Computed values

[rev-vdW-DF2] WV2Si6 (C222): electronic density of states near the Fermi level (within about 0.2 eV) = 0.446 states/eV per atom
[PBEsol] Al3AuZr3Si2 (P-62m): formation energy = -0.69 eV/atom
[SevenNet-0 (machine-learned potential)] InGaRbCsO4 (P2/m) (remark: without LO-TO splitting): highest optical phonon frequency at Γ = 471 cm⁻¹
[LDA] MgTe (R3m), at 2 GPa: V/N = 30.8 Å³ per atom; vs experiment: MgTe (P63mc) at ambient pressure: volume 32.42 Å³/atom (diffraction)